{"compound": "Ca₂UAs₂O₁₀", "space_group": "C2/m", "method": "r2SCAN+D3(BJ)", "formation energy [eV/atom]": -2.48}
{"compound": "Sc₂Mn₄SiGeC₂", "space_group": "Amm2", "method": "GGA-PBEsol", "magnetization M [Bohr magnetons per atom]": 0.45}
{"compound": "Cs2TcF6", "space_group": "P-3m1", "method": "DFT-LDA", "remark": "doubtful: the average over energy may be far from the value at the Fermi level itself, and can even change the other way", "N(E) within ~0.2 eV of EF [states/eV per atom]": 1.813}
{"compound": "PbTaNbV₂O₁₁", "space_group": "R3m", "method": "GGA-PBEsol", "theoretical minimum direct energy gap [eV]": 2.423}
{"compound": "Zr₅WZn₂", "space_group": "I4/mmm", "system": "in the unit cell of Ti₅WZn₂", "method": "PET-OMAD-S (machine-learned potential)", "incompressibility [GPa]": 229}
{"compound": "ordered Hf₀.₅Zr₀.₅Fe₂", "space_group": "P3̄m1", "method": "r2SCAN meta-GGA", "density ρ [g/cm³]": 9.243, "avg. NN distance rNN [Å]": 2.633, "cell parameter a [Å]": 5.010, "c [Å]": 8.151, "mean distance d_avg of the 16 nearest atoms from the Zr site [Å]": 2.973}
{"compound": "GaSH", "space_group": "Amm2", "method": "r2SCAN+D3(BJ)", "formation energy [eV/atom]": -0.29}
{"compound": "C15 GdAl₂", "method": "DFT-LDA", "N(E) within ~0.2 eV of EF [states/eV per atom]": 0.421, "spin polarization near the Fermi level [%]": -12.30, "largest on-site spin moment [μB]": 7.436}
{"compound": "MgZn₂O₃", "space_group": "I4̄m2", "method": "WC", "theoretical VBM–CBM gap [eV]": 1.39, "lab value": "MgZn2O3 (alloy, P63mc): band gap 3.99 eV (film, optical transmission)"}
{"compound": "MoC", "space_group": "P-6m2", "system": "on the lattice of VC", "method": "MACE-MPA-0 (machine-learned potential)", "incompressibility [GPa]": 567}
{"compound": "Al₂Ga₂Sb₃As", "space_group": "P3m1", "method": "HSE06 hybrid DFT", "strong-absorption onset (α = 10 μm⁻¹) [eV]": 2.383, "R at 589 nm [%]": 35.17, "real part of the complex refractive index at 589 nm": 3.902, "optical constant k at λ = 589 nm": 0.213, "real part of the complex refractive index at 193 nm": 1.062, "optical constant k at λ = 193 nm": 2.561}
{"compound": "nine-layer rhombohedral barium ruthenate", "system": "+1.5% uniaxial strain parallel to [11̄00]", "method": "r2SCAN meta-GGA", "average Poisson strain [%]": -0.404}
{"compound": "MnCoFe₆Pt₂Ni₆", "space_group": "Cm", "method": "HISS", "theoretical VBM–CBM gap [eV]": 0.00}
{"compound": "BaC4O4", "space_group": "I41/amd", "method": "r2SCAN meta-GGA", "atomic volume [Å^3/atom]": 17.1, "lab value": "BaC4O4 (I4/mcm): volume 13.94 Å³/atom (diffraction)"}
{"compound": "GaAl₂B₂Sb₅", "space_group": "R3m", "system": "pressurized to 2 GPa", "method": "r2SCAN-L", "theoretical VBM–CBM gap [eV]": 0.00}
{"compound": "Sn₃Pb₃C₄Ge₂", "space_group": "Pmm2", "system": "-1% uniaxial strain parallel to [100]", "method": "r2SCAN meta-GGA", "cell parameter a [Å]": 3.807, "b [Å]": 3.942, "c [Å]": 16.91, "density ρ [g/cm³]": 7.662, "avg. NN distance rNN [Å]": 2.351, "minimum distance from Ge to its nearest neighbors [Å]": 2.561}
{"compound": "NaCl-type yttrium monosulfide", "method": "r2SCAN+SOC", "N(E) within ~0.2 eV of EF [states/eV per atom]": 0.436, "average Fermi velocity [10⁵ m/s]": 9.130}
{"compound": "AuInGeSe₄", "space_group": "I4̄", "method": "WC", "remark": "doubtful: the gap is so narrow that the bands may be inverted", "conduction-band effective mass [m_0]": 0.04}
{"compound": "Mg3Hg3Se5Te", "space_group": "P3m1", "method": "GGA-PBEsol", "G_Hill [GPa]": 13.51, "polycrystalline Young's modulus (Hill) [GPa]": 36.97, "c11 [GPa]": 71.17, "c12 [GPa]": 39.33, "c13 [GPa]": 32.44, "c33 [GPa]": 69.84}
{"compound": "Hf₂InN", "space_group": "P6₃/mmc", "method": "r2SCAN meta-GGA", "atomic volume [Å^3/atom]": 16.6}
{"compound": "C₂HI₅", "space_group": "Pnma", "system": "pressurized to 1.5 GPa", "method": "r2SCAN+rVV10+SOC", "conduction-band effective mass [m_0]": 0.56}
{"compound": "Ag₂ZnSiSSe₃", "space_group": "Cm", "system": "in the unit cell of Ag₂CdSiSSe₃", "method": "GGA-PBEsol", "remark": "doubtful: the gap is so narrow that the bands may be inverted", "conduction-band effective mass [m_0]": 0.07}
{"compound": "PtPd₂Au", "space_group": "P4/mmm", "method": "PET-OMat-S (machine-learned potential)", "G_Hill [GPa]": 38.82, "polycrystalline Young's modulus (Hill) [GPa]": 108.3, "c11 [GPa]": 243.8, "c12 [GPa]": 118.5, "c13 [GPa]": 158.1, "c33 [GPa]": 197.3}
{"compound": "CsRb3Mg2Sn2", "space_group": "Pm", "method": "GGA-PBEsol", "density ρ [g/cm³]": 3.285, "avg. NN distance rNN [Å]": 3.343, "cell parameter a [Å]": 7.194, "b [Å]": 6.659, "c [Å]": 7.365, "lattice parameter β (conventional cell) [°]": 104.6}
{"compound": "BaRu₂Ga₅", "space_group": "Immm", "method": "r2SCAN meta-GGA", "distance from Ga to its farthest first-shell neighbor [Å]": 3.235}
{"compound": "MnPt₂Co₃", "space_group": "C2/m", "system": "+1.5% strain along the [010] axis, no transverse cell relaxation", "method": "r2SCAN meta-GGA", "magnetization M [Bohr magnetons per atom]": 1.77}
{"compound": "HfGeN2O", "space_group": "Cc", "system": "-0.5% biaxial strain in the (001) plane", "method": "GGA-PBEsol", "atomic volume [Å^3/atom]": 16.9}
{"compound": "Zr₃S₄Te₂", "space_group": "P3̄m1", "method": "HSE06+D3(BJ)", "N(E) within ~0.2 eV of EF [states/eV per atom]": 0.115}
{"compound": "HgI", "space_group": "I4/mmm", "method": "HSE06+D3", "theoretical VBM–CBM gap [eV]": 2.56, "lab value": "band gap 2.37 eV (at 300 K, by optical absorption, on a single crystal)"}
{"compound": "MnAuCoGe", "space_group": "F-43m", "method": "r2SCAN meta-GGA", "formation energy [eV/atom]": 0.03}
{"compound": "WPbO₄", "space_group": "P2₁3", "method": "PET-OMat-S (machine-learned potential)", "lowest zone-center optical phonon frequency (negative if imaginary) [cm-1]": 43.65}
{"compound": "SiTa", "space_group": "I-4m2", "method": "PET-OMat-S (machine-learned potential)", "formation energy [eV/atom]": 0.14}